First-principles data

At the PBEsol level, Ba<sub>8</sub>Sb<sub>4</sub>OH<sub>2</sub> (I4/mmm, tetragonal) (biaxially strained by -2.4% in the (001) plane) shows a length of lattice vector a of 5.052 Å, a lattice constant c of 37.94 Å, a ρ of 5.500 g cm⁻³, an average distance from each atom to its closest neighbor of 2.917 Å, a smallest first-neighbour distance of antimony of 3.442 Å and a longest Sb–neighbour distance in the first coordination sphere of 4.017 Å. Experiment gives unstrained Ba8Sb4OH2 (I4/mmm) a = 5.153, c = 37.917 Å (X-ray diffraction).
At the PBE+U level, TiVO<sub>4</sub> (P2<sub>1</sub>/m, monoclinic) (uniaxial strain ∥ [010]: -3%) shows a highest spin magnetic moment among all atomic sites of 0.994 Bohr magnetons.
At the vdW-DF level, GeF2 (Pnma) (+1.5% uniaxial strain along [010]) shows an electron effective mass m* of 1.06 m_e.
At the MACE-MPA-0 (machine-learned potential) level, FeCoB<sub>2</sub> (P2<sub>1</sub>/m, monoclinic) ([100]–[010] shear strain: +1.2%) shows a total energy per atom referenced to zero strain of 0.766 meV/atom and a shear stress component of 2.639 GPa.
At the SCAN level, TiWVC2 (R3m) shows a density of states within about 0.2 eV of the Fermi energy of 0.417 states/eV per atom.
At the PET-MAD-S 1.6 (machine-learned potential) level, LiCuCl<sub>2</sub> (P4/mmm, tetragonal) (remark: without LO-TO splitting) shows a highest-frequency Γ mode without LO–TO splitting of 227 1/cm.
At the rev-vdW-DF2 level, ordered NbS0.5Se0.5Te (#156) shows a density of states within about 0.2 eV of the Fermi energy of 1.172 states/eV per atom.
According to MACE-MPA-0 (machine-learned potential), wurtzite MgTe (at p = 1 GPa) has a cell volume per atom of 33.6 A^3/atom. Measurements on MgTe (P63mc) at ambient pressure find a volume of 32.42 Å³/atom (diffraction).
At the PBEsol level, SrPb<sub>3</sub> (Pm-3m, cubic) (biaxially strained by +2% in the (111) plane) shows a density of states within about 0.2 eV of the Fermi energy of 0.347 states/eV per atom, a total energy per atom referenced to zero strain of 5.651 meV/atom and an average in-plane normal stress (+ tensile, − compressive) of 1.470 GPa.
At the PW91 level, ordered Zr<sub>0.5</sub>Hf<sub>0.5</sub>O<sub>2</sub> (P-4m2, tetragonal) (remark: doubtful) shows a directionally averaged hole effective mass (harmonic mean) of 1.248 m_e.
According to rSCAN, Hf<sub>8</sub>N<sub>5</sub> (P-4m2, tetragonal) (remark: doubtful: it includes the strain energy of another functional's geometry) has a formation energy of -1.58 eV/atom.
According to r2SCAN+rVV10, PtSSe (C2/m, monoclinic) (-2.4% biaxial strain parallel to (001), zero out-of-plane strain) (remark: doubtful) has a density of states within about 0.2 eV of the Fermi energy of 0.120 states/eV per atom.
According to rSCAN, Pb<sub>2</sub>HfTiO<sub>6</sub> (P4mm, tetragonal) has a calculated minimum direct band gap of 3.222 eV.
At the PBE level, Co5Cu (P-3m1) (+1.6% biaxial strain in the (0001) plane, other dimensions held) (remark: doubtful) shows a total energy per atom referenced to zero strain of 8.157 meV/atom.
According to PET-OMat-S (machine-learned potential), TiMoCoPt (F-43m, cubic) (remark: not the ground state) has a polycrystalline shear modulus in the Voigt-Reuss-Hill approximation of 55.50 GPa, a Young's modulus (Voigt–Reuss–Hill average) of 152.1 GPa, a c<sub>11</sub> of 234.5 GPa, a c<sub>12</sub> of 175.9 GPa, a c<sub>44</sub> of 84.94 GPa and a Voigt-Reuss-Hill Poisson ratio ν<sub>VRH</sub> of 0.370.
At the PBE level, 6R-PbI<sub>2</sub> shows a directionally averaged hole effective mass (harmonic mean) of 0.822 m_e.